First-principles data

- Sr2OTe(110) surface (Cmcm), slab thickness = 12.2 Å: HSE06 theoretical smallest valence-to-conduction band gap at the same k-point 2.469 eV
- TiFe2Ga(110) surface (Fm-3m), slab thickness = 8.1 Å: PBEsol (remark: doubtful) density of states N(E) averaged over approximately EF ± 0.2 eV 0.919 states/eV per atom, spin polarization near EF -56.25 %, highest spin moment of any atom 1.696 Bohr magnetons
- CdZn3O4 (Pmn21), Br_O (site 1 of 3), site fraction 1/16: PBEsol theoretical maximum gap around the Fermi energy 0.332 eV, theoretical HOMO-LUMO energy gap ΔEHL 0.000 eV [lab value: CdZn3O4 (alloy, P63mc): band gap 2.46 eV (film, near-band-edge luminescence)]
- CaAuIn (Pnma), (100) surface, 7.3 Å film: r2SCAN E_surf 0.9 J m⁻²
- BaAgBi (P-6m2), As_Bi, with 12.5% arsenic: optPBE-vdW density of states N(E) averaged over approximately EF ± 0.4 eV 0.242 states/eV per atom
- Zr6Ru2Li3Zn (I4mm): r2SCAN bulk elastic modulus 92 GPa
- WTiO4 (P21), neutral O vacancy (site 4 of 4), 24-atom cell: PBE0 theoretical maximum gap around the Fermi energy 1.196 eV, theoretical HOMO-LUMO energy gap ΔEHL 1.196 eV
- Y4RuCu2Zn (R-3m): r2SCAN density of states N(E) averaged over approximately EF ± 0.4 eV 0.628 states/eV per atom
- Ruddlesden-Popper strontium orthostannate (I4/mmm): HSE06 theoretical bandgap energy 4.5 eV [lab value: Sr2SnO4 (Cmce): optical gap 4.6 eV (roughly, at an unstated temperature, by optical absorption)]
- barium disilicide (P6/mmm): LDA density of states N(E) averaged over approximately EF ± 0.4 eV 0.550 states/eV per atom
- CdI2-type silicon disulfide, In_Si, site fraction 1/9: LDA theoretical maximum gap around the Fermi energy 0.982 eV, theoretical HOMO-LUMO energy gap ΔEHL 0.000 eV
- CaLaPdCu (F-43m), neutral Cu-on-Pd antisite, 32-atom cell: HSE12s density of states N(E) averaged over approximately EF ± 0.4 eV 0.547 states/eV per atom
- Ca2Pt6Pd2P (Cm), Ga_Pt (8-fold site), site fraction 1/18: HSE06 density of states N(E) averaged over approximately EF ± 0.4 eV 0.331 states/eV per atom
- CaFeSbO5 (C2/c), Ni substituting for Fe, 1 in 4: PBEsol substitutional energy 1.9 eV
- Hf4VC5(001) surface (I4/mmm), slab thickness = 11.2 Å: vdW-DF3-opt2 (remark: doubtful: it includes the strain energy of another functional's geometry) E_surf 2.0 J m⁻²
- Ag3SO4F (P-43m): TASK theoretical maximum gap around the Fermi energy 2.214 eV, theoretical HOMO-LUMO energy gap ΔEHL 2.214 eV
- CsNaTiO3 (Cmcm), V substituting for Ti, 1 in 8: HSE06 theoretical maximum gap around the Fermi energy 3.672 eV, theoretical HOMO-LUMO energy gap ΔEHL 3.672 eV, cell spin magnetic moment 1 Bohr magnetons, highest spin moment of any atom 0.783 Bohr magnetons
- Al3B5N5P3 (Cm), atomically thin sheet, layer count 2: rVV10 effective mass of electrons 0.68 m_e
- RbK2TlCl4 (P2/m), Se_Cl (next to 3 K, 1 Rb and 2 Tl), site fraction 1/16: r2SCAN+rVV10 cell spin magnetic moment 1 Bohr magnetons, highest spin moment of any atom 0.568 Bohr magnetons
- PbSn2Se2Te (P3m1), (11-20) surface, 4.3 Å film: HSE06 electron affinity 3.4 eV
- 4H(b)-tantalum diselenide, Te_Se (site 1 of 2), site fraction 1/24: rev-vdW-DF2 density of states N(E) averaged over approximately EF ± 0.4 eV 0.552 states/eV per atom
- Ga2Al2PAs3 (Pmm2): PET-OMat-S (machine-learned potential) ΔHf -0.4 eV per atom
- ScCuSe2 (P2/m), Br_Se (next to 2 Cu and 3 Sc), with 25% bromine: HSE06 theoretical maximum gap around the Fermi energy 0.475 eV, theoretical HOMO-LUMO energy gap ΔEHL 0.000 eV
- Au8In (C2/m): r2SCAN minimum optical phonon frequency ω_min at the Γ point (imaginary modes negative) 45.27 cm⁻¹